Within r²SCAN, B2 LiPd is found to have an atomic volume of 13.0 Å³/atom. Measurements on it find a volume of 13.31 Å³/atom (diffraction). Within WC, WRu2Ge (space group P4/mmm) is found to have a DOS near EF (about ±0.2 eV) of 0.701 states/eV per atom and an average band velocity magnitude at EF of 4.787 10⁵ m/s. Within PBEsol, TaVNi6 (space group Cmmm) (+1% uniaxial strain along [100]) is found to have an atomic volume of 11.4 Å³/atom. Within optB88-vdW, rhombohedral Sr2Au3Si (space group R-3m) is found to have a calculated energy gap of 0.00 eV.